DFT results

Pb3SnTe4 (P4/mmm, tetragonal), -1.2% biaxial strain in the (001) plane by AM05 → volume 32.8 Å³ per atom
Si2GeSn (P-4m2, tetragonal) by GFN1-xTB (tight binding) → volume 24.9 Å³ per atom
TaAg (Cmmm, orthorhombic) by RPBE → volume 18.3 Å³ per atom
Ba2CaOsO6 (Fm-3m, cubic), -1% biaxial strain in the (111) plane by DFT (PBEsol) (remark: not the ground state) → volume 14.3 Å³ per atom [observed: unstrained Ba2CaOsO6 (Fm-3m): volume 14.60 Å³/atom (diffraction)]
D022 tantalum trialuminide by vdW-DF-cx → volume 15.8 Å³ per atom [observed: volume 15.75 Å³/atom (293 K, diffraction)]
ZnCd3Te4 (P-43m, cubic) by r2SCAN meta-GGA → volume 33.5 Å³ per atom
3C-SiC (F-43m) by PBEsol+D3(BJ) → volume 10.3 Å³ per atom [observed: volume 10.35 Å³/atom (diffraction)]
MoSeS (molybdenum sulfide selenide) (C2/m, monoclinic), -1% biaxial strain in the (100) plane by SevenNet-0+D3(BJ) (machine-learned potential) → volume 18.7 Å³ per atom
CdSO4 (cadmium sulphate) (Cmcm, orthorhombic) by DFT (PBEsol) → volume 13.2 Å³ per atom [observed: CdSO4 (Pmn21): volume 12.12 Å³/atom (diffraction)]
NbWO4 (Cmmm), -1.2% biaxial strain in the (001) plane by PET-MAD-S 1.6 (machine-learned potential) → volume 11.2 Å³ per atom
wurtzite aluminum arsenide by MACE-MPA-0 (machine-learned potential) → volume 23.5 Å³ per atom [observed: AlAs (F-43m): volume 22.67 Å³/atom (diffraction)]
CoPd (P3m1, trigonal), -1% biaxial strain in the (11-20) plane by SevenNet-0 (machine-learned potential) → volume 13.4 Å³ per atom